We ran PBE on a sheet of PbPS3 (+2% biaxial strain in its plane) and found that its E<sub>vac</sub> − E<sub>VBM</sub> is 6.11 eV. We ran r²SCAN on ZrTi3Re8 in P3m1 (+6.75% shear strain between [11-20] and [1-100]) and found that its calculated bandgap is 0.00 eV. We ran PBE0@PBE on Mg<sub>3</sub>H<sub>4</sub>O<sub>5</sub> in P-3m1, no. 164 (+1% axial strain in the [1-100] direction) and found that its calculated bandgap is 6.73 eV. We ran LDA on ordered Si<sub>0.5</sub>Ge<sub>0.5</sub> in Pmm2, no. 25 ((001) in-plane biaxial strain of +1.5%) and found that its E<sub>strain</sub> is 4.339 meV/atom and its half-trace of the in-plane stress tensor (compression negative) is 2.191 GPa. When NaBiTe2 in R-3m is calculated with LAK (remark: doubtful: it includes the strain energy of another functional's geometry), the ΔE relative to P4/mmm is -119.4 meV/atom. When BaSrTi2O6 in P4/mmm (+2.4% biaxial strain in the (100) plane) is calculated with PBE, the calculated bandgap is 1.62 eV. When Ba0.5Sr0.5TiO3 (alloy, Pm-3m) is measured, the optical gap is 3.96 eV (film). When Bi<sub>2</sub>CuAg<sub>5</sub> in Pmm2, no. 25 is calculated with PBE (remark: doubtful: it includes the strain energy of another functional's geometry), the formation energy is 0.11 eV atom⁻¹. When thortveitite-type Cd2As2O7 in C2/m (+1.5% biaxial strain in the (001) plane, other dimensions held) is calculated with LDA, the harmonic mean of the directional hole effective masses is 1.593 m0, the E<sub>strain</sub> is 4.142 meV/atom and the half-trace of the in-plane stress tensor (compression negative) is 3.192 GPa. When LuNi2Si2 in I4/mmm (-1% biaxial strain in the (001) plane) is calculated with PET-MAD-S 1.6 (machine-learned potential), the E<sub>strain</sub> is 1.728 meV/atom and the half-trace of the in-plane stress tensor (compression negative) is -1.991 GPa. When Mg<sub>2</sub>GeSiO<sub>6</sub> in R3, no. 146 is calculated with GW (G0W0 from PBE), the calculated minimum direct energy gap is 7.281 eV. We ran PBE on ZrTiS4 in I-4m2 and found that its V/N is 22.3 A^3/atom. When VTi<sub>2</sub>CN<sub>2</sub> in P-3m1, no. 164 is calculated with LDA (remark: doubtful), the D(E) averaged from about 0.2 eV below to about 0.2 eV above E<sub>F</sub> is 0.473 states/eV per atom. We ran PBEsol on PbSc2ZrO6 in P4/mmm (remark: without LO-TO splitting) and found that its maximum zone-center phonon frequency (no LO-TO splitting) is 788 cm⁻¹. When HgMgSeTe in Pmm2, no. 25 is calculated with MS2, the V/N is 30.7 A^3/atom. We ran PBE on RbAgSe in I4/mmm and found that its V/N is 42.4 A^3/atom. We ran PBE on ZnTe (zinc telluride) in P6<sub>3</sub>mc, no. 186 (+0.75% axial strain in the [11-20] direction) and found that its average electron effective mass is 0.09 m0. Experiment gives unstrained ZnTe (F-43m) an electron mass of 0.12 m_e (average weighted mass). We ran Stillinger-Weber (force field) on ordered Cd<sub>0.5</sub>Zn<sub>0.5</sub>Se in Cm, no. 8 (-2.4% equibiaxial strain in (001), other strain components zero) and found that its E<sub>strain</sub> is 13.52 meV/atom and its half-trace of the in-plane stress tensor (compression negative) is -3.695 GPa. When osbornite (titanium nitride) ((001) in-plane biaxial strain of +1.5%) is calculated with AM05 (remark: without LO-TO splitting), the maximum zone-center phonon frequency (no LO-TO splitting) is 551 cm⁻¹. When NiCoRu in C2/m, no. 12 (+3% axial strain in the [010] direction) is calculated with r²SCAN, the V/N is 11.9 A^3/atom. When Pt<sub>5</sub>Fe<sub>3</sub> in Pm, no. 6 (same cell size and shape as Fe<sub>3</sub>Co<sub>5</sub>) is calculated with PBEsol, the D(E) averaged from about 0.2 eV below to about 0.2 eV above E<sub>F</sub> is 1.053 states/eV per atom, the electron spin polarization in an energy window around E<sub>F</sub> is 10.50 % and the max. atomic spin moment m<sub>s</sub> is 1.461 μB. We ran PBE on Hg2SSe in Amm2 (remark: doubtful: it includes the strain energy of another functional's geometry) and found that its formation energy is 0.08 eV atom⁻¹. We ran rSCAN on GeSnO4 in Cmmm and found that its calculated bandgap is 1.22 eV. We ran r²SCAN on Al2Pd3 in Fmmm and found that its D(E) averaged from about 0.4 eV below to about 0.4 eV above E<sub>F</sub> is 0.319 states/eV per atom. When BaSnO3 in R32 is calculated with PBE, the V/N is 16.5 A^3/atom. When BaSnO3 (Pm-3m) is measured, the volume is 13.87 Å³/atom (diffraction). When Ni<sub>2</sub>Co<sub>3</sub>Fe<sub>2</sub> in I4mm, no. 107 is calculated with MEAM (force field), the C44 is 96.90 GPa. When ordered ZnSe<sub>0.5</sub>Te<sub>0.5</sub> in P-4m2, no. 115 is calculated with PBE, the theoretical density is 5.297 g/cm^3, the mean nearest-neighbor separation is 2.550 angstrom, the a is 4.220 angstrom, the length of lattice vector c is 5.937 angstrom and the mean distance between the zinc site and the 4 closest atoms is 2.581 angstrom. We ran MACE-MPA-0 (machine-learned potential) on GeO<sub>2</sub> (germanium dioxide) in Pccn, no. 56 and found that its formation energy is -1.74 eV atom⁻¹. In experiments on GeO2 (phase not stated), the formation enthalpy is -580 kJ/mol (298 K). We ran PBE on cubic perovskite calcium hafnate (at 6 GPa) and found that its calculated bandgap is 3.71 eV. When ZrN in P63/mmc (+0.5% uniaxial strain along [0001]) is calculated with r²SCAN (remark: without LO-TO splitting), the maximum zone-center phonon frequency (no LO-TO splitting) is 613 cm⁻¹. We ran PET-MAD-S 1.6+D3(BJ) (machine-learned potential) on Zn<sub>3</sub>Cd<sub>2</sub>S<sub>4</sub>Se in R3m, no. 160 and found that its formation energy is -0.91 eV atom⁻¹. When Cd<sub>6</sub>Se<sub>5</sub>Te in Cm, no. 8 is calculated with r²SCAN, the calculated minimum direct energy gap is 0.829 eV. We ran r2SCAN+rVV10 on open-framework silicon (Si24) in Cmcm, no. 63 ((100) in-plane biaxial strain of +3%) and found that its average electron effective mass is 0.28 m0. In experiments on unstrained Si (phase not stated), the electron mass is 0.19 m_e (lowest value of the anisotropic mass).